{"compound": "GaAl3P2Sb2", "space_group": "P-4m2", "method": "SevenNet-l3i5 (machine-learned potential)", "elastic constant C44 [GPa]": 35.10, "Poisson's ratio (Hill average)": 0.293, "Vickers hardness (empirical estimate) [GPa]": 4.283, "longitudinal speed of sound in a polycrystal [km/s]": 5.044, "transverse speed of sound in a polycrystal [km/s]": 2.729, "elastic Debye temperature [K]": 310.7}
{"compound": "NiCoC2O6", "space_group": "R-3", "method": "PET-OMat-S (machine-learned potential)", "elastic constant C44 [GPa]": 51.51}
{"compound": "NaCl-type LaO", "method": "AM05", "elastic constant C44 [GPa]": 53.46, "Poisson's ratio (Hill average)": 0.283, "longitudinal speed of sound in a polycrystal [km/s]": 5.438, "transverse speed of sound in a polycrystal [km/s]": 2.994, "elastic Debye temperature [K]": 389.9, "measured": "Debye temperature = 305 K (polycrystal, calorimetric, normal-state heat capacity)"}
{"compound": "ordered In0.8Al0.2As0.4Sb0.6", "space_group": "R3m", "method": "PET-OMAD-S (machine-learned potential)", "elastic constant C44 [GPa]": 19.75}